formula	symmetry	case	method	remark	calculated maximum gap around the Fermi energy [eV]	calculated HOMO-LUMO energy gap ΔE$_{HL}$ [eV]	experiment
tetragonal InGaN$_{2}$	P$\bar{4}$m2, no. 115	-	HSE06@PBE	-	1.158	1.158	In0.5Ga0.5N (alloy, wurtzite, P63mc): band gap 1.75 eV (film, 295 K, optical absorption)
cubic C	Ia$\bar{3}$, no. 206	Al$_{\mathrm{C}}$, sublattice concentration 1/32	SCAN	-	1.555	0.272	undoped C (diamond, Fd-3m): band gap 5.3 eV (298 K)
trigonal InGa$_{2}$Al$_{3}$N$_{6}$	P3m1, no. 156	-	HSE06@PBE	-	2.190	2.190	-
trigonal InGa$_{5}$P$_{6}$	P3m1, no. 156	-	HSE06@PBE	-	1.688	1.688	-
Ge3Si	P-6m2	neutral H interstitial, 32-atom cell	LAK	-	0.241	0.000	-
trigonal CdHgS$_{2}$	P3m1, no. 156	neutral Va$_{\mathrm{S}}$ (site 5 of 6), 36-atom host supercell	GGA-PBEsol	-	0.384	0.384	-
cubic Mg$_{3}$ZnTe$_{4}$	P$\bar{4}$3m, no. 215	I$_{\mathrm{Te}}$, sublattice concentration 1/16	r²SCAN	-	2.344	0.000	-
tetragonal Ga$_{2}$AlSb$_{3}$	I$\bar{4}$m2, no. 119	-1% biaxial strain in the (001) plane	SCAN	-	0.530	0.530	-
trigonal KAlGeO$_{4}$	P31c, no. 159	-	GGA-PBEsol	-	3.800	3.800	-
cubic Pb$_{4}$SeS$_{3}$	Pm$\bar{3}$m, no. 221	-	PBE0@PBE	-	1.168	1.168	-
wurtzite AlN	P6$_{3}$mc, no. 186	neutral Al$_{\mathrm{i}}$, 48-atom host supercell	GGA-PBE	-	2.066	0.064	undoped AlN (wurtzite, P63mc): band gap 6.2 eV (300 K, direct)
monoclinic InGa$_{4}$AlN$_{6}$	Cm, no. 8	neutral Va$_{\mathrm{Ga}}$ (site 3 of 4), 36-atom host supercell	LDA	doubtful: the moment doesn't fit the electron count, so bands are partly filled on this k-mesh	1.433	0.000	-
monoclinic Ta$_{3}$SbO$_{10}$	Pm, no. 6	neutral Va$_{\mathrm{O}}$ (site 8 of 10), 28-atom host supercell	HSE	-	3.583	3.583	-
CuPt-ordered InAlP$_{2}$	R3m, no. 160	Sn$_{\mathrm{Al}}$, 25% Sn-doped	GGA-PBEsol	-	0.339	0.000	Al0.5In0.5P (alloy, F-43m): smallest direct gap 2.61 eV (film, 6e+17 carriers per cm³, p-type cladding layer in laser structure, photoreflectance)
rhombohedral K$_{4}$ZnP$_{2}$	R$\bar{3}$m, no. 166	+3% biaxial strain in the (0001) plane, indexed on the ordered cell	GGA-PBEsol	-	0.870	0.870	-
rhombohedral Sb$_{2}$Se$_{2}$Te	R$\bar{3}$m, no. 166	neutral Se$_{\mathrm{Te}}$, 35-atom host supercell	HSE	-	0.361	0.361	-